Simulation summary

According to DFT-LDA, Ga2PAs in P3m1 (+1.5% biaxial strain in the (0001) plane) has an energy relative to the unstrained cell of 5.481 meV/atom and a mean in-plane stress, positive in tension of 2.730 GPa. At the DFT (PBE) level, B2 MgPd shows a density of states within about 0.2 eV of the Fermi level of 0.430 states/eV per atom and a mean Fermi velocity of 6.462 10⁵ m/s. At the DFT (PBEsol) level, NbNH in Pmn21 (on the lattice of NbNF) shows a density of states within about 0.2 eV of the Fermi level of 0.272 states/eV per atom. According to revPBE, Ga2AlP3 in I-4m2 has a formation energy of -0.5 eV/atom. At the PBE+D3(BJ) level, Sc4SSeTe4 in C2/m shows a formation energy of -1.4 eV/atom. According to WC, B2 HfCo in Pm-3m (remark: not the ground state; doubtful) has a density of states within about 0.2 eV of the Fermi level of 0.871 states/eV per atom, a spin polarisation near the Fermi level of -1.23 % and a largest spin moment on one atom of 0.858 μB. At the DFT (PBE) level, La3Si2 in P4/mbm (-1% biaxial strain in the (110) plane) shows a lattice constant a of 7.933 Å, a lattice constant c of 4.396 Å, a density of 5.678 g/cm³, a mean distance to the nearest neighbour of 2.901 Å, a shortest distance from Si to its first shell of neighbours of 2.429 Å and a longest distance from Si to its first shell of neighbours of 2.478 Å. In experiments on unstrained La3Si2 (P4/mbm), a = 7.87, c = 4.5 Å and the density is 5.633 g/cm³ (X-ray). According to r2SCAN meta-GGA, AgNi₃Ba₂O₆ in Fmmm, #69 has a largest spin moment on one atom of 0.420 μB. According to PBE+SOC, a sheet of ZrTe2 (on the lattice of TiTe2) has a calculated band gap of 0.0 eV. At the DFT (PBE) level, a 2D slab of SnNbSe₄ (in the NbSnS₄ lattice) shows a density of states within about 0.2 eV of the Fermi level of 0.433 states/eV per atom. At the DFT (PBE) level, layered perovskite Sr2MoO4 in I4/mmm shows a density of states within about 0.2 eV of the Fermi level of 0.351 states/eV per atom. According to r2SCAN meta-GGA, a 2D slab of BiTeI (in-plane εxx = εyy = -1%) (remark: without LO-TO splitting) has a highest zone-center phonon frequency of 158 cm-1. According to revPBE, Al₄InScN₆ in Cm, #8 (biaxially strained by -1.5% in the (010) plane) has a calculated band gap of 3.1 eV. According to DFT (PBEsol), ordered Ta₀.₅Nb₀.₅Se₄ in P422, #89 (biaxially strained by +0.8% in the (001) plane) has a density of states within about 0.2 eV of the Fermi level of 0.260 states/eV per atom, an energy relative to the unstrained cell of 1.167 meV/atom and a mean in-plane stress, positive in tension of 1.085 GPa. At the HSE06 hybrid DFT level, MoTiSr₂O₆ in I4/m, #87 (biaxially strained by -1% in the (110) plane) shows a net magnetic moment of 0.2 μB/atom. According to DFT-LDA, Sn₄Ag in P6̄m2, #187 has a volume of 24 Å³/atom. At the PET-OMat-S (machine-learned potential) level, Ta₂AlLaS₈ in Cm, #8 (under biaxial strain of -3% in the (001) plane, other dimensions fixed) shows an energy relative to the unstrained cell of 19.38 meV/atom and a mean in-plane stress, positive in tension of -4.497 GPa. According to GFN1-xTB (tight binding), hexagonal diamond Si in P63/mmc has a volume of 22 Å³/atom. Experimentally, Si (Fd-3m) has a volume of 20.02 Å³/atom (diffraction). According to PET-MAD-S 1.6 (machine-learned potential), WP in P6₃mc, #186 has a bulk modulus of 122 GPa. At the revPBE level, L12 Pt₃Fe (remark: not the ground state) shows a net magnetic moment of 1.1 μB/atom. As measured, Fe0.25Pt0.75 (alloy, Fm-3m) has a saturation moment per atom of 0.94 μB (4.2 K, magnetization). According to PBE+D3(BJ), Ag₄AsF in R3̄m, #166 (pressurized to 10 GPa) has a volume of 16 Å³/atom. According to DFT-LDA, MnS2 in Pa-3 (spins alternating (111) planes) has a net magnetic moment of 0.0 μB/atom. At the MACE-MPA-0 (machine-learned potential) level, WTiSi₄ in Cmmm, #65 shows a formation energy of -0.4 eV/atom. According to PBE+D3(BJ), Sb2SSeI2 in Pmn21 (-1% biaxial strain in the (001) plane) (remark: doubtful: the k-points may have missed a band edge, or a crossing of bands) has a calculated smallest direct gap of 1.507 eV. According to DFT-LDA, GaYCu₂S₄ in I4̄, #82 has a lowest optical phonon at the zone centre (negative if imaginary) of 58.83 cm⁻¹. At the DFT (PBE) level, GaAl5As6 in P3m1 shows a lattice constant a of 4.056 Å, a lattice constant c of 19.85 Å, a density of 3.840 g/cm³ and a mean distance to the nearest neighbour of 2.482 Å. According to DFT (PBE), NaPS₃ in C2/m, #12 has a calculated band gap of 1.9 eV. According to SCAN, HfSrO₃ in Amm2, #38 (remark: doubtful: it includes the strain energy of another functional's geometry) has an energy relative to the P4mm structure of 0.07 meV/atom. According to DFT (PBE), CdMg₂AsCl₃ in P4/mmm, #123 has a lattice constant a of 5.495 Å, a lattice constant c of 5.303 Å, a density of 3.550 g/cm³ and a mean distance to the nearest neighbour of 2.665 Å. According to PBEsol+D3(BJ), ZnHgS2 in P-4m2 has a volume of 22 Å³/atom. At the SCAN level, ordered In₀.₂Al₀.₈P in R3m, #160 (uniaxial strain ∥ [0001]: -1%) (remark: doubtful: the differences between the cells may be largely numerical noise or rounding) shows a mean electron effective mass of 0.34 m_e. At the rigid-ion Morse (force field) level, ScAl3O6 in R3 (+2.4% uniaxial strain along [0001]) shows a lowest optical phonon at the zone centre (negative if imaginary) of 221.3 cm⁻¹.